{"formula": "monoclinic ordered Sn0.25Si0.25Ge0.5O2", "sg": "C2/m", "case": "C2/m order with 33% unlike pairs", "xc": "RPBE", "harmonic average of the effective mass of holes over crystal directions [m0]": 1.422}
{"formula": "tetragonal CrFeCuIn", "sg": "P4mm", "case": "at 4 GPa", "xc": "PBE", "remark": "not the ground state", "density of states within about 0.2 eV of the Fermi energy [states/eV per atom]": 0.859, "mean carrier speed at the Fermi energy [10⁵ m/s]": 2.064, "spin polarization near the Fermi level [%]": -33.79, "largest local spin magnetic moment μ_spin [μB]": 2.887}
{"formula": "cubic CsI", "measured": "electronic permittivity 3.02, refractive index 1.84 (298 K, Na-activated)", "xc": "PBEsol", "average high-frequency dielectric constant": 3.504, "isotropically averaged refractive index n(λ → ∞)": 1.872, "birefringence Δn (n_e − n_o)": 0.000}
{"formula": "VNbO4", "sg": "Cmmm", "case": "-1.2% uniaxial strain along [100]", "xc": "PBEsol", "calculated bandgap energy [eV]": 0.00}
{"formula": "rhombohedral PtAuIn4", "sg": "R-3m", "case": "+0.75% biaxial strain in the (0001) plane", "xc": "PBE", "density of states within about 0.2 eV of the Fermi energy [states/eV per atom]": 0.347, "energy difference ΔE with respect to the unstrained lattice [meV per atom]": 0.748, "⟨σ_∥⟩ (tension positive) [GPa]": 0.698}
{"formula": "ReMn5Pt2", "sg": "Amm2", "xc": "MACE-MPA-0 (machine-learned potential)", "shear modulus (VRH average) [GPa]": 78.42, "E_Hill [GPa]": 193.9, "ν_VRH": 0.236, "v_L (polycrystal) [km/s]": 4.186, "polycrystalline shear wave velocity [km/s]": 2.460, "θ_D from the mean sound velocity [K]": 339.8}
{"formula": "trigonal ZnAl2", "sg": "P-3m1", "case": "-3% biaxial strain in the (0001) plane", "xc": "PET-OMAD-S (machine-learned potential)", "energy difference ΔE with respect to the unstrained lattice [meV per atom]": 11.31, "⟨σ_∥⟩ (tension positive) [GPa]": -4.311}
{"formula": "A-type Y2O3", "sg": "P-3m1", "measured": "Y2O3 (Ia-3): volume 14.81 Å³/atom (diffraction)", "xc": "PBE+D3(BJ)-ATM", "volume [Å^3/atom]": 13.5}
{"formula": "YLuO3", "sg": "R32", "xc": "PBE", "E_f [eV atom⁻¹]": -3.53}
{"formula": "AuGa2", "sg": "Fm-3m", "measured": "Debye temperature 196 K (fluorite)", "xc": "LDA", "c44 [GPa]": 24.08, "ν_VRH": 0.416, "v_L (polycrystal) [km/s]": 3.430, "polycrystalline shear wave velocity [km/s]": 1.300, "θ_D from the mean sound velocity [K]": 166.2}
{"formula": "tetragonal ordered Mg2Si0.5Ge0.5", "sg": "P4/mmm", "xc": "SevenNet-l3i5 (machine-learned potential)", "B_0 [GPa]": 56}
{"formula": "rhombohedral Zn7S4Se3", "sg": "R3m", "case": "R3m order with 29% unlike pairs", "xc": "PBEsol", "E_f [eV atom⁻¹]": -0.74}